formula	symmetry	system	method	remark	result	expt.
Fe4GaOs2Sn	Amm2, #38	-1.2% (010) biaxial strain	DFT-PBEsol	-	N(E) within ~0.2 eV of E_F 0.953 states/eV per atom; spin polarization P close to the Fermi level -19.89 %; max. atomic spin moment m_s 2.161 Bohr magnetons; ΔE vs. the undeformed cell 4.065 meV per atom; average in-plane normal stress (+ tensile, − compressive) -3.833 GPa	-
CoFe7	Fm-3m, #225	-	OFR2	-	N(E) within ~0.2 eV of E_F 1.118 states/eV per atom; spin polarization P close to the Fermi level -75.05 %; max. atomic spin moment m_s 2.658 Bohr magnetons	-
CoNiP	P4/nmm, #129	-1.5% (100) biaxial strain	DFT-r2SCAN	doubtful: the average over energy may be far from the value at the Fermi level itself, and can even change the other way	N(E) within ~0.2 eV of E_F 0.163 states/eV per atom	-
SmLuSi	I4/mmm	on the lattice of SmScSi	DFT-PBEsol	-	N(E) within ~0.2 eV of E_F 3.976 states/eV per atom; spin polarization P close to the Fermi level 92.67 %; max. atomic spin moment m_s 5.467 Bohr magnetons	-
CuIn4	Im-3m, #229	-	MS0	-	N(E) within ~0.2 eV of E_F 0.376 states/eV per atom	-
W2B	I4/mcm	-1.5% uniaxial strain along [001]	DFT-r2SCAN	-	N(E) within ~0.2 eV of E_F 0.546 states/eV per atom; ΔE vs. the undeformed cell 3.637 meV per atom; stress along the uniaxial loading direction (positive for tension) -6.163 GPa	-
Ni6SiV	P4/mmm, #123	-0.8% uniaxial deformation along [100]	DFT-r2SCAN	-	N(E) within ~0.2 eV of E_F 0.711 states/eV per atom; ΔE vs. the undeformed cell 0.426 meV per atom; stress along the uniaxial loading direction (positive for tension) -1.583 GPa	-
Y3B	R-3m	-	DFT-PBEsol	-	N(E) within ~0.2 eV of E_F 1.590 states/eV per atom; average Fermi velocity 2.054 10⁵ m/s	-
hafnium triselenide	Cmcm, #63	-	DFT (LDA)	-	N(E) within ~0.2 eV of E_F 0.263 states/eV per atom	-
LaPt4CuGa2	C2/m	+1.5% biaxial strain in the (001) plane, other dimensions held	BLYP	-	N(E) within ~0.2 eV of E_F 0.420 states/eV per atom	-
MgNSc2	P6_3/mmc, #194	(0001) plane strained biaxially by +3%, remaining dimensions unchanged	vdW-DF	-	N(E) within ~0.2 eV of E_F 1.054 states/eV per atom	-
O6Sr2TiW	C2/m, #12	-0.8% uniaxial deformation along [100]	DFT-PBEsol	-	N(E) within ~0.2 eV of E_F 0.274 states/eV per atom; ΔE vs. the undeformed cell 0.576 meV per atom; stress along the uniaxial loading direction (positive for tension) -1.885 GPa	-
Ga3Zn	P4/mmm, #123	-	DFT-HSE06	-	N(E) within ~0.2 eV of E_F 0.331 states/eV per atom; average Fermi velocity 14.34 10⁵ m/s	-
CuHfInPd	F-43m, #216	-	DFT-r2SCAN	-	N(E) within ~0.2 eV of E_F 0.361 states/eV per atom; average Fermi velocity 5.427 10⁵ m/s; isotropic shear modulus μ (Hill approximation) 43.91 GPa; VRH-averaged elastic modulus E 120.2 GPa; elastic stiffness c11 175.8 GPa; elastic stiffness c12 139.7 GPa	-
CoIn6	P4/mmm, #123	+2% uniaxial deformation along [100]	DFT-PBEsol	-	N(E) within ~0.2 eV of E_F 0.612 states/eV per atom; ΔE vs. the undeformed cell 2.180 meV per atom; stress along the uniaxial loading direction (positive for tension) 1.212 GPa	-
α-diplatinum silicide	-	-	r2SCAN+SOC	-	N(E) within ~0.2 eV of E_F 0.253 states/eV per atom	-
Co2FePd	P4/nmm, #129	-	HISS	-	N(E) within ~0.2 eV of E_F 0.310 states/eV per atom; spin polarization P close to the Fermi level -40.43 %; max. atomic spin moment m_s 3.252 Bohr magnetons	-
GePd7	Fm-3m, #225	+1.2% (001) biaxial strain	DFT-r2SCAN	-	N(E) within ~0.2 eV of E_F 1.228 states/eV per atom; ΔE vs. the undeformed cell 1.199 meV per atom; average in-plane normal stress (+ tensile, − compressive) 1.074 GPa	-
Ta2VW3	P4/mmm, #123	-	mBEEF	-	N(E) within ~0.2 eV of E_F 0.762 states/eV per atom	-
LaNi2AsN	Cmcm	+4.5% shear strain between [001] and [010]	WC	-	N(E) within ~0.2 eV of E_F 0.718 states/eV per atom	-
C15 Fe2Zr	Fd-3m, #227	(001) plane strained biaxially by -1.5%, remaining dimensions unchanged	DFT-PBEsol	-	N(E) within ~0.2 eV of E_F 1.014 states/eV per atom; spin polarization P close to the Fermi level -17.30 %; max. atomic spin moment m_s 1.611 Bohr magnetons; ΔE vs. the undeformed cell 8.080 meV per atom; average in-plane normal stress (+ tensile, − compressive) -6.051 GPa	unstrained Fe2Zr (MgCu2 type, Fd-3m): ordered moment = 1.56 μB (for Fe)
Co4InPt5	P4/mmm, #123	-	DFT (LDA)	-	N(E) within ~0.2 eV of E_F 1.115 states/eV per atom; spin polarization P close to the Fermi level -57.12 %; isotropic shear modulus μ (Hill approximation) 94.34 GPa; VRH-averaged elastic modulus E 251.2 GPa; elastic stiffness c11 434.4 GPa; elastic stiffness c12 126.1 GPa	-
NbSiC2	R3m	-	rev-vdW-DF2	-	N(E) within ~0.2 eV of E_F 0.554 states/eV per atom; average Fermi velocity 2.968 10⁵ m/s	-
Al5CoCu2NiRu	Amm2, #38	-2.4% uniaxial deformation along [001]	DFT-HSE06	-	N(E) within ~0.2 eV of E_F 0.195 states/eV per atom; spin polarization P close to the Fermi level 12.82 %; max. atomic spin moment m_s 1.353 Bohr magnetons	-
Fe3NiO6	Cmmm, #65	-	MS0	not the ground state	N(E) within ~0.2 eV of E_F 0.296 states/eV per atom; spin polarization P close to the Fermi level -56.30 %; max. atomic spin moment m_s 2.740 Bohr magnetons	-
Ti2FeIr2CuGa2	P-4m2	-1% biaxial strain in the (001) plane	BEEF-vdW	-	N(E) within ~0.2 eV of E_F 0.477 states/eV per atom; spin polarization P close to the Fermi level 19.07 %; max. atomic spin moment m_s 1.481 Bohr magnetons; ΔE vs. the undeformed cell 2.302 meV per atom; average in-plane normal stress (+ tensile, − compressive) -2.346 GPa	-
CdTe	P63/mmc	at 4 GPa	WC	doubtful	N(E) within ~0.2 eV of E_F 0.347 states/eV per atom	-
Ir6MnTi	P-6m2, #187	-	rev-vdW-DF2+SOC	-	N(E) within ~0.2 eV of E_F 0.792 states/eV per atom; max. atomic spin moment m_s 1.821 Bohr magnetons; magnitude of the largest atomic orbital magnetic moment 0.099 Bohr magnetons	-
PTeU	I4/mmm, #139	-	DFT (LDA)	-	N(E) within ~0.2 eV of E_F 2.029 states/eV per atom; spin polarization P close to the Fermi level 65.38 %; max. atomic spin moment m_s 1.192 Bohr magnetons	ordered moment = 1.44 μB (for U, 4.2 K, neutron powder diffraction)
body-centered cubic elemental tantalum	-	-	DFT-HSE06	-	N(E) within ~0.2 eV of E_F 1.058 states/eV per atom; average Fermi velocity 7.142 10⁵ m/s	-
LiHfPd2	Fm-3m	on the lattice of MgHfPd2	DFT-HSE06	-	N(E) within ~0.2 eV of E_F 0.531 states/eV per atom; average Fermi velocity 6.613 10⁵ m/s; isotropic shear modulus μ (Hill approximation) 16.66 GPa; VRH-averaged elastic modulus E 47.15 GPa; elastic stiffness c11 105.4 GPa; elastic stiffness c12 85.47 GPa	-
Ag5Sc	C2/m, #12	(010) plane strained biaxially by +2%, remaining dimensions unchanged	DFT-r2SCAN	-	N(E) within ~0.2 eV of E_F 0.467 states/eV per atom; ΔE vs. the undeformed cell 8.088 meV per atom; average in-plane normal stress (+ tensile, − compressive) 3.408 GPa	-